Calculated properties

r2SCAN+rVV10 predicts that monoclinic potassium disilicate (C2/c) has an energy of formation of -2.75 eV per atom. When K2Si2O5 (phase not stated) is measured, the formation enthalpy is -593.5 kcal/mol (298 K, crystalline, from the elements). r²SCAN gives hexagonal lutetium monotelluride (P-6m2) an energy of formation of -1.30 eV per atom. r2SCAN+rVV10 gives Rh2PtBe4 (I4/mmm) an energy of formation of -0.67 eV per atom. r²SCAN gives Hf2NiIr4Pt (P4/mmm) an energy of formation of -0.83 eV per atom. r2SCAN+rVV10 gives Ca3NbON3 (R3m) an energy of formation of -1.83 eV per atom. r2SCAN+rVV10 gives trigonal SnGeTeI2 (P3m1) an energy of formation of -0.29 eV per atom. r²SCAN gives orthorhombic IrSbS (Pca2_1) (no spin) an energy of formation of -0.58 eV per atom. r²SCAN gives orthorhombic ScPdGa (Pnma) an energy of formation of -0.89 eV per atom. HSE06 gives tetragonal tin tungstate (I4_1/a) an energy of formation of -1.77 eV per atom. In experiments on SnWO4 (phase not stated), the formation enthalpy is -1163 kJ/mol (298 K). r2SCAN+rVV10 predicts that trigonal Fe3Rh2Ge (P-3m1) has an energy of formation of -0.28 eV per atom. GGA-PBE gives tetragonal KHg2Ga2 (I4/mmm) an energy of formation of -0.11 eV per atom. r²SCAN gives BaRh2Al9 (P6/mmm) an energy of formation of -0.61 eV per atom. HSE06+D3 gives Na2LiTeF (P4/mmm) an energy of formation of -1.84 eV per atom. r²SCAN predicts that orthorhombic Cs2Pb2Si4O11 (Fmm2) has an energy of formation of -2.50 eV per atom. r²SCAN predicts that scheelite-type potassium perrhenate has an energy of formation of -2.05 eV per atom. Experiment gives KReO4 (I41/a) a formation enthalpy of -264.02 kcal/mol (298 K). r²SCAN predicts that trigonal SrLa4Ti4O15 (P321) has an energy of formation of -3.59 eV per atom. r2SCAN+rVV10 predicts that rhombohedral LuHI (R-3m) has an energy of formation of -1.08 eV per atom. HSE06 predicts that scheelite-type barium molybdate (I4_1/a) has an energy of formation of -2.58 eV per atom. Experimentally, BaMoO4 (I41/a) has a formation enthalpy of -1550 kJ/mol (scheelite, tetragonal, powder, 298.15 K, solution calorimetry). r²SCAN predicts that SrGaH5 (P21) has an energy of formation of -0.25 eV per atom. r²SCAN gives tetragonal Cu5AuS4 (P-4) an energy of formation of -0.18 eV per atom. r2SCAN+rVV10 gives tetragonal SrSnN2 (I-42d) an energy of formation of -0.57 eV per atom. r²SCAN gives LaBiAl2O6 (R3) an energy of formation of -2.93 eV per atom. r²SCAN predicts that LiTi3O3 (Pm-3m) (no spin) has an energy of formation of -2.50 eV per atom. r²SCAN gives RhAuBi2 (P-3m1) an energy of formation of -0.11 eV per atom. r²SCAN predicts that TaVOs (P-3m1) has an energy of formation of -0.39 eV per atom. optB86b-vdW predicts that triclinic NbS2ICl (P-1) has an energy of formation of -0.94 eV per atom. r²SCAN gives tetragonal MnIrGa (I-4m2) an energy of formation of -0.35 eV per atom. r2SCAN+rVV10 gives tetragonal AgAlGeSe4 (I-4) an energy of formation of -0.53 eV per atom. r2SCAN+rVV10 predicts that tetragonal Ba2CaO2I2 (I4/mmm) has an energy of formation of -2.66 eV per atom. r2SCAN+rVV10 gives orthorhombic Cs2NiBi2 (Cmcm) an energy of formation of -0.34 eV per atom. r2SCAN+rVV10 predicts that tetragonal RbSrBi (P4/nmm) has an energy of formation of -0.86 eV per atom. r2SCAN+rVV10 gives monoclinic NaGaI4 (Pc) an energy of formation of -0.84 eV per atom.